{"formula": "rock salt CaTe(001) slab", "sg": "Fm-3m, cubic", "case": "12.6 Å thick film", "xc": "WC", "electron affinity [eV]": 2.76, "measured": "CaTe (Fm-3m): electron affinity = 3.53 eV (temperature dependence of conductivity and thermionic emission)"}
{"formula": "orthorhombic perovskite ScAlO₃(001) slab", "case": "9.9 Å thick film", "xc": "HSE06", "electron affinity [eV]": 2.29}
{"formula": "chalcopyrite CuGaS2", "sg": "I-42d", "case": "(110) surface, 7.6 Å film", "xc": "PBE", "electron affinity [eV]": 4.09}
{"formula": "2H-WSSe", "case": "nanosheet, thickness of 2 layers", "xc": "LDA", "remark": "doubtful", "electron affinity [eV]": 3.64}
{"formula": "CsBSe3", "sg": "P21/c", "case": "(001) surface, 8.9 Å film", "xc": "PBE", "electron affinity [eV]": 2.85}
{"formula": "CoNbO4", "sg": "C2/m", "case": "(100) surface, 17.3 Å film", "xc": "PBEsol+U", "remark": "doubtful: the cells may differ in a second way, such as a distortion that only some of them made, so their differences needn't come from the stated change", "electron affinity [eV]": 7.54}
{"formula": "MgCdTe₂(110) slab", "sg": "I-42d, tetragonal", "case": "4.6 Å thick film", "xc": "HSE06@PBE", "electron affinity [eV]": 2.99}
{"formula": "zinc blende AlN(110) slab", "case": "13.9 Å thick film", "xc": "r²SCAN+rVV10", "electron affinity [eV]": 2.63, "measured": "AlN (phase not stated): electron affinity = 1.9 eV (clean surface, approximate)"}
{"formula": "Ga₂SeS", "sg": "P3m1, trigonal", "case": "nanosheet, thickness 1 layer", "xc": "PBEsol+D3(BJ)", "remark": "doubtful", "electron affinity [eV]": 3.53}
{"formula": "ScZnInO₄(11-20) slab", "sg": "R3m, rhombohedral", "case": "5.1 Å thick film", "xc": "PBE", "electron affinity [eV]": 3.31}
{"formula": "In₃NPAs(11-20) slab", "sg": "P3m1, trigonal", "case": "6.0 Å thick film", "xc": "PBE", "electron affinity [eV]": 4.49}
{"formula": "α-GeTe(11-20) slab", "case": "8.4 Å thick film", "xc": "HSE06@PBE", "electron affinity [eV]": 3.84, "measured": "GeTe (R3m): electron affinity = 4.2 eV (2e+20 carriers per cm³, from Al-Al2O3-GeTe junction, tunnelling)"}
{"formula": "CdZn₂SeTe₂(11-20) slab", "sg": "P3m1, trigonal", "case": "6.4 Å thick film", "xc": "PBEsol", "electron affinity [eV]": 3.72}
{"formula": "WS₂", "sg": "P6₃/mmc, hexagonal", "case": "nanosheet, thickness 1 layer", "xc": "r²SCAN", "electron affinity [eV]": 3.85, "measured": "WS2 (R3m): electron affinity = 3.62 eV (film, 1 layer, inverse photoemission with UPS)"}
{"formula": "InGaSSe", "sg": "R3m, rhombohedral", "case": "nanosheet, thickness 1 layer", "xc": "PBE0", "remark": "doubtful", "electron affinity [eV]": 3.33}
{"formula": "CaF2", "sg": "Pnma", "case": "(010) surface, 5.3 Å film", "xc": "PBEsol", "electron affinity [eV]": 1.54}
{"formula": "Si(110) slab", "case": "H-terminated 9.6 Å slab", "xc": "HSE06", "electron affinity [eV]": 3.41}
{"formula": "CaH₂(110) slab", "sg": "Fm-3m, cubic", "case": "11.4 Å thick film", "xc": "PBEsol", "electron affinity [eV]": 2.33}
{"formula": "InGaSe₂", "sg": "Pm, monoclinic", "case": "nanosheet, thickness 1 layer", "xc": "PBE+D3(BJ)", "electron affinity [eV]": 4.18}
{"formula": "MoSeS", "sg": "C2/m, monoclinic", "case": "nanosheet, thickness 1 layer", "xc": "r²SCAN+D3(BJ)", "electron affinity [eV]": 4.11}
{"formula": "Ga₂AsSb(11-20) slab", "sg": "P3m1, trigonal", "case": "4.2 Å thick film", "xc": "PBE", "electron affinity [eV]": 3.72}
{"formula": "cubic TiS2", "sg": "Fd-3m", "case": "(001) surface, 12.0 Å film", "xc": "r²SCAN", "electron affinity [eV]": 5.94}
{"formula": "Na₃In₂CoO₆(010) slab", "sg": "C2/m, monoclinic", "case": "14.1 Å thick film", "xc": "PBEsol", "electron affinity [eV]": 3.16}
{"formula": "Sn3Se2S4", "sg": "P-1", "case": "sheet, 2 layers", "xc": "HSE06@PBE", "electron affinity [eV]": 5.01}
{"formula": "InGaAl2N4", "sg": "I-4", "case": "(100) surface, 9.1 Å film", "xc": "PBE", "electron affinity [eV]": 4.26}
{"formula": "hexagonal GdH₃O₃(0001) slab", "case": "3.6 Å thick film", "xc": "PBE", "electron affinity [eV]": 1.56}
{"formula": "Nb₂O₅(010) slab", "sg": "Pmmn, orthorhombic", "case": "6.4 Å thick film", "xc": "HSE06@PBE", "electron affinity [eV]": 3.26, "measured": "Nb2O5 (phase not stated): electron affinity = 4.25 eV"}
{"formula": "wurtzite InN", "sg": "P63mc", "case": "(11-20) surface, 7.1 Å film", "xc": "PW91", "electron affinity [eV]": 4.84, "measured": "InN (P63mc): electron affinity = 5.8 eV (approximate)"}
{"formula": "Cr₂Cl₃Br₃", "sg": "R3, rhombohedral", "case": "nanosheet, thickness 1 layer", "xc": "rev-vdW-DF2", "remark": "doubtful", "electron affinity [eV]": 4.76}
{"formula": "wakefieldite (YVO₄)", "case": "(110)-oriented surface, 5.0 Å thick film", "xc": "PBEsol", "electron affinity [eV]": 4.45}
{"formula": "ZrTiO₄(100) slab", "sg": "Pmn2₁, orthorhombic", "case": "5.8 Å thick film", "xc": "r²SCAN", "electron affinity [eV]": 3.27}
{"formula": "Bi2Se2Te", "case": "neutral Se-on-Te antisite in a sheet, 35-atom cell", "xc": "revPBE+D3(BJ)", "electron affinity [eV]": 4.82}